Simulation summary

Formula, Space group, Case, measured, Theory, Result
L10 NiFe, -, -, "Fe0.5Ni0.5 (alloy, Fm-3m): saturation moment per atom = 1.65 μB (magnetisation)", DFT (PBEsol), net spin moment 1.58 Bohr magnetons per atom
ScBi2FeO6, R3, "+1% (0001) biaxial strain, out-of-plane dimension fixed", -, DFT (PBEsol), largest atomic spin magnetic moment 3.939 μ_B; E_strained − E_unstrained 2.319 meV/atom; mean in-plane stress σ∥ (positive = tensile) 3.224 GPa